{"compound": "(110) B3W4 surface", "space_group": "C2/m", "system": "thickness t = 11.8 Å", "method": "MS0", "remark": "doubtful: it includes the strain energy of another functional's geometry", "surface energy [J/m²]": 3.7}
{"compound": "(100) Br5InNa4 surface", "space_group": "I4/m", "system": "thickness t = 14.4 Å", "method": "DFT (PBEsol)", "ionization energy [eV]": 4.1}
{"compound": "Bi2Pd", "space_group": "Pa-3", "system": "neutral Bi vacancy defect (v_Bi), 24-atom host supercell", "method": "DFT (r2SCAN)", "density of states within about 0.4 eV of the Fermi level [states/eV per atom]": 0.493}
{"compound": "SnAl2O4", "space_group": "Ama2", "system": "neutral Sn-on-Al antisite, 42-atom cell", "method": "DD-PBE0", "theoretical widest gap near the Fermi level [eV]": 2.662, "theoretical gap between filled and empty levels [eV]": 2.662, "net spin moment of the cell [μB]": 1, "largest spin moment on one atom [μB]": 0.174}
{"compound": "Bi4Co2Hf3Sc5Zr4", "space_group": "Amm2", "method": "hybrid DFT (HSE06)", "theoretical band gap [eV]": 0.0}
{"compound": "GaInSSe2", "space_group": "R3m", "method": "r²SCAN+rVV10", "electron effective mass [electron masses]": 0.14}
{"compound": "AlNbPd2", "space_group": "P4/mmm", "system": "neutral Nb antisite on the Al site (Nb_Al), pure-element reservoirs, 32-atom supercell", "method": "r²SCAN+SOC", "remark": "doubtful: it includes the strain energy of another functional's geometry", "formation energy [eV]": 2.7}
{"compound": "CaAl2SiO6", "space_group": "Cc", "system": "Zn substituting for Al (4-fold site), 1 in 8", "method": "MACE-MPA-0 (machine-learned potential)", "substitution energy [eV]": 5.5}
{"compound": "Al3As2Ga3P4", "space_group": "P-4m2", "system": "Ga-site Sn (Sn_Ga) (next to 4 As), 1 out of 12", "method": "DFT (PBEsol)", "substitution energy [eV]": 1.4}
{"compound": "AgAuIn2Sn2", "space_group": "P-4m2", "method": "MACE-MPA-0 (machine-learned potential)", "energy of mixing from AgInSn and AuInSn in the F-43m structure [meV/atom]": 1.979}
{"compound": "Cu2STe", "space_group": "P4mm", "system": "atomically thin sheet, 3L", "method": "r²SCAN+D3(BJ)", "cleavage energy [J/m²]": 0.7}
{"compound": "Fe3Ga2", "space_group": "R-3m", "system": "(10-11) surface, 10.1 Å film", "method": "DFT (PBEsol)", "surface energy [J/m²]": 2.0}
{"compound": "NTiZr", "space_group": "Pmmn", "system": "N-site C (C_N), 1 out of 8", "method": "AM05", "remark": "doubtful: it includes the strain energy of another functional's geometry", "substitution energy [eV]": 1.9}
{"compound": "SrNi4P2", "space_group": "P42/mnm", "method": "DFT (PBEsol)", "density of states within about 0.4 eV of the Fermi level [states/eV per atom]": 0.736, "shear modulus (Hill average) [GPa]": 75.46, "Young's modulus (Hill average) [GPa]": 194.9, "elastic constant C11 [GPa]": 220.5, "elastic constant C12 [GPa]": 101.4, "elastic constant C13 [GPa]": 133.0}
{"compound": "InS", "space_group": "Pnnm", "system": "S-site Ge (Ge_S), 1 out of 16", "expt.": "undoped InS (Pnnm): band gap 1.9 eV (single crystal, 300 K, optical measurements)", "method": "DFT (r2SCAN)", "theoretical widest gap near the Fermi level [eV]": 1.468, "theoretical gap between filled and empty levels [eV]": 1.468}
{"compound": "MoPdSe6Zr", "space_group": "Cm", "method": "r²SCAN+rVV10", "density of states within about 0.4 eV of the Fermi level [states/eV per atom]": 0.259}